Sn2Si5C (space group I-4); MACE-MPA-0 (machine-learned potential); cell volume per atom: 20.5 A^3/atom
SrAl2 (space group P6/mmm, #191); PET-OMAD-S (machine-learned potential) (remark: doubtful: it relaxed to a cell whose proportions differ from the given one's by over 8%); cell volume per atom: 26.5 A^3/atom
Ca2Zn3S3Te2 (space group R3m, #160); MACE-MPA-0 (machine-learned potential); cell volume per atom: 28.7 A^3/atom
MgGa2Te4 (space group I422, #97); DFT (LDA); cell volume per atom: 28.3 A^3/atom
LaCuSbS (space group R-3m); MACE-MPA-0 (machine-learned potential); cell volume per atom: 25.5 A^3/atom
MgAu8 (space group I4/mmm); MACE-MPA-0 (machine-learned potential); cell volume per atom: 18.0 A^3/atom
C4H5N3O5 (space group P-1, #2), (001) in-plane biaxial strain of +1.5%; HSE06+D3; cell volume per atom: 9.8 A^3/atom [measured: unstrained C4H5N3O5 (P-1): volume = 9.84 Å³/atom (170 K, diffraction)]
ordered GaTe0.5S0.5 (space group P-3m1, #164), ε_[1-100] = -1.6%, uniaxial; r2SCAN+D3(BJ); cell volume per atom: 25.6 A^3/atom
zinc-blende aluminium arsenide, (001) in-plane biaxial strain of -3%; PET-OMat-S (machine-learned potential); cell volume per atom: 22.8 A^3/atom [measured: unstrained AlAs (F-43m): volume = 22.67 Å³/atom (diffraction)]
AuGe4 (space group Ccce); DFT-PBEsol; cell volume per atom: 18.7 A^3/atom
Cr2TaMoC4 (space group Pmm2), -1.5% uniaxial strain along [010]; MACE-MPA-0 (machine-learned potential); cell volume per atom: 9.6 A^3/atom
Ti5VRhNi (space group Pmm2, #25); DFT-PBEsol; cell volume per atom: 14.5 A^3/atom
Mg2CdZnO4 (space group Pm, #6); DFT-PBEsol; cell volume per atom: 12.9 A^3/atom
Ta3Pd2PtIn3 (space group P-62m, #189); HISS; cell volume per atom: 17.5 A^3/atom
Co2Pt2NiAl (space group C2/m); EAM (force field); cell volume per atom: 12.9 A^3/atom
AgAlTe2 (space group I-42d); DFT (r2SCAN); cell volume per atom: 30.7 A^3/atom [measured: volume = 29.31 Å³/atom (diffraction)]
HfPtS3Te (space group P3m1, #156); rev-vdW-DF2; cell volume per atom: 22.7 A^3/atom
YScN2 (space group R-3m, #166); DFT (r2SCAN); cell volume per atom: 13.1 A^3/atom
SrBaSb (space group I4/mmm, #139); DFT (r2SCAN); cell volume per atom: 39.8 A^3/atom
Sn2TiPtSe8 (space group P2/m, #10), at p = 2 GPa; rev-vdW-DF2; cell volume per atom: 22.6 A^3/atom
Ba2Ir4In3Ga (space group P-4m2, #115); DFT-PBEsol; cell volume per atom: 22.3 A^3/atom
BaVAs2O8 (space group C2/m), at 5 GPa; DFT (r2SCAN); cell volume per atom: 13.3 A^3/atom [measured: BaVAs2O8 (P21/c) at ambient pressure: volume = 13.99 Å³/atom (diffraction)]
BaAu3Ni2 (space group P6/mmm, #191); DFT (r2SCAN); cell volume per atom: 19.1 A^3/atom
SrMg3PbN4 (space group P1, #1), ordered Cm structure with 46% unlike-atom pairs; PET-MAD-S 1.6+D3(BJ) (machine-learned potential); cell volume per atom: 14.6 A^3/atom